Crystal  Symmetry  Case  Theory  Result  experiment
WFe2Ni  P4/mmm  at 2.5 GPa  PET-OMat-S (machine-learned potential)  lowest zone-center optical phonon frequency (negative if imaginary) 150.7 cm^-1  -
LaCu2SnGe  I4mm  -  GGA-PBEsol  electronic density of states near the Fermi level (within about 0.2 eV) 0.307 states/eV per atom; free-carrier plasma energy averaged over all directions 4.906 eV; intraband plasma frequency ωp (E ∥ ab) 4.804 eV; bare c-axis plasma frequency ωp,c 5.102 eV; ρ × λ (directional average) 16.08 10⁻¹⁶ Ω m²; in-plane ρλ product 17.08 10⁻¹⁶ Ω m²  -
In2Zn2NiPdNb2  P-4m2, #115  -  GGA-PBEsol  atomic volume 16 Å³/atom  -
CuSr2O3  Immm, #71  under biaxial strain of +2.4% in the (001) plane  PBEsol+DMFT  maximum long-time d-shell magnetic moment in the paramagnetic phase 0.109 Bohr magnetons; highest instantaneous on-site magnetic moment of the d electrons 0.750 Bohr magnetons; effective mass enhancement 1.480  -
delafossite CuLaO2  R-3m, #166  -  r2SCAN meta-GGA  lowest zone-center optical phonon frequency (negative if imaginary) 119.3 cm^-1; mean phonon thermal conductivity κph at a temperature of 300 K 14.77 W/m·K; κ_lat ⊥ c at 300 K 12.70 W/m·K; c-axis κ_lat at 300 K 18.91 W/m·K; average κL at 300 K (isotopically pure) 14.83 W/m·K  -
SnInAl3O8  Cm, #8  -  r2SCAN meta-GGA  mean nearest-neighbour (NN) distance of indium for a coordination number of 4 2.109 Å; mean nearest-neighbour (NN) distance of aluminum for a coordination number of 4 1.833 Å  -
CdZnLi2Rb2Se4  C222, #21  -  MACE-MPA-0+D3(BJ) (machine-learned potential)  atomic volume 25 Å³/atom  -
L12 Pd3Ti  Pm-3m, #221  under biaxial strain of +2% in the (001) plane  MEAM (force field)  atomic volume 15 Å³/atom  unstrained Pd3Ti (Pm-3m): volume = 13.94 Å³/atom (diffraction)